r2SCAN+SOC predicts that a Rh3YP(100) slab (I4mm) (3.9 Å thick) has a work function φ of 4.13 eV.
HSEsol gives Cd at the Cu position in Cu2Sc2Ba3O5S2 (I4/mmm) (substituted fraction x = 1/4) (remark: doubtful: a hybrid seldom loses a moment, so this one has probably kept a false state from its start) a calculated largest spacing between adjacent energy levels near the Fermi level of 2.238 eV, a calculated highest occupied to lowest unoccupied eigenvalue gap of 0.000 eV, a net spin magnetisation per cell of 0.000 Bohr magnetons and a highest spin moment of any atom of 0.000 Bohr magnetons. Experimentally, undoped Cu2Sc2Ba3O5S2 (I4/mmm) has a band gap of 3.27 eV (powder, diffuse reflectance).
DFT (r2SCAN) gives the neutral Mg vacancy (site 1 of 2) in SnZrMg2O6 (R3) (40-atom host supercell) a calculated largest spacing between adjacent energy levels near the Fermi level of 4.356 eV and a calculated highest occupied to lowest unoccupied eigenvalue gap of 0.036 eV.
vdW-DF-cx gives K2CsHSe2O8 (Cm) an enthalpy of formation of -1.29 eV atom⁻¹.